DFT results

Compound	Space group	Theory	V/N [Å³/atom]	experiment
HfNbMn2	I4/mmm	r²SCAN	17.0	-
C6H4Cl8N2P4	P21/c	r²SCAN+rVV10	18.3	volume 18.60 Å³/atom (100 K, diffraction)
ScCs3S3	C2/m	r²SCAN+rVV10	37.0	-
RuNb	Pmma	r²SCAN	15.8	RuNb (P4/mmm): volume 15.21 Å³/atom (diffraction)
NpIr2Si2	P4/nmm	r²SCAN	16.9	-
Cs2Li2ZrTe4	C222	r²SCAN+rVV10	37.3	-
Li2Ag2MgF6	C2/m	r²SCAN	11.8	-
ZnPd14Ni	Amm2	r²SCAN	14.7	-
VRh6Ir	P4/mmm	r²SCAN	13.7	-
PdRh2Zr	P4/mmm	r²SCAN	15.4	-
C15H23AlSi	P-1	r²SCAN+rVV10	9.2	-
CsAgPb2Cl7	I-4m2	r²SCAN+rVV10	29.7	-
CePdCuGe2	I-4m2	r²SCAN	18.4	-
PuCu2Ra2Se5	C2/m	r²SCAN+rVV10	26.9	-
AgCuSrGe2	I-4m2	r²SCAN	20.0	-
TiRh6Ir	Fm-3m	r²SCAN	13.9	-